DFT results

| compound | space group | system | method | electron affinity χ [eV] | observed |
|---|---|---|---|---|---|
| SnHfO3 | R-3 | sheet, 1 layer | HSE06@PBE | 1.43 | - |
| CeRhAs | No. 62 | (010)-oriented surface, 6.5 Å thick film | DFT (LDA) | 3.66 | - |
| 2H-WS2 | P63/mmc | sheet, 1 layer | HSE06@PBE | 3.54 | WS2 (R3m): electron affinity 3.62 eV (film, 1 layer, inverse photoemission with UPS) |
| AlGaN2 | No. 156 | (11-20)-oriented surface, 6.3 Å thick film | PBE0@PBE | 2.90 | - |